Simulation summary

| formula | symmetry | case | method | result | observed |
|---|---|---|---|---|---|
| CaAl2Si2-type BaMg2As2 | - | - | HSEsol | calculated E_g 1.62 eV | - |
| CsCoO2 | I-42d | - | DFT-HSE06 | mean atomic volume 18.0 Å^3/atom | - |
| CrIr2Zn | P63/mmc, #194 | no spin | DFT-r2SCAN | mean atomic volume 13.4 Å^3/atom | - |
| K2PtTe | Cmcm | - | r²SCAN+rVV10 | theoretical density 5.61 g cm⁻³; formation energy ΔE_cp relative to the most competing phases 170 meV atom⁻¹; cohesive energy per atom 3.35 eV atom⁻¹ | - |
| Li2AlBS4 | Pc, #7 | - | DFT-PBE | theoretical density 2.11 g cm⁻³; cohesive energy per atom 4.17 eV atom⁻¹ | - |
| ZrGeTe3 | Pnma, #62 | - | r²SCAN+D4 | theoretical density 5.61 g cm⁻³; formation energy ΔE_cp relative to the most competing phases 49 meV atom⁻¹ | - |
| Rh2MnSi | Pmma, #51 | - | DFT-r2SCAN | maximum local moment m_max 3.98 μ_B; saturation magnetization 0.00 T; Fermi-level spin polarization magnitude 0.0 %; lowest energy among non-FM spin configurations, referenced to FM -93 meV per magnetic atom | - |
| Zn3As2 | R3m, #160 | - | DFT-r2SCAN | mean atomic volume 20.3 Å^3/atom | Zn3As2 (Pn-3m): volume = 19.61 Å³/atom (diffraction) |
| chernovite-(Y) (YAsO4) | - | - | DFT-r2SCAN | E_f -2.62 eV atom⁻¹ | - |
| Ta2V3Cu | P63/mmc, #194 | - | DFT-r2SCAN | rigidity modulus 78 GPa; elastic modulus (E) 207 GPa | - |
| BaSc2F8 | C2/m, #12 | - | DFT-r2SCAN | calculated E_g 6.20 eV | - |
| RbSb2O5F | I41md | - | DFT-HSE06 | calculated smallest direct band-gap energy E_g,dir 3.36 eV | - |
| CrVO4-type VPO4 | Cmcm | - | DFT-r2SCAN | maximum local moment m_max 1.50 μ_B; saturation magnetization 0.00 T; lowest energy among non-FM spin configurations, referenced to FM -32 meV per magnetic atom | ordered moment = 0.8 μB (for V, 2 K, neutron powder diffraction) |
| KSrMn3As3 | P4/nmm, #129 | - | DFT-r2SCAN | calculated smallest direct band-gap energy E_g,dir 0.92 eV | - |
| MnFeF6 | P-1, #2 | - | DFT-r2SCAN | calculated E_g 0.34 eV | - |
| Ti2MnGa | P4/mmm, #123 | - | DFT-r2SCAN | mean atomic volume 14.2 Å^3/atom | - |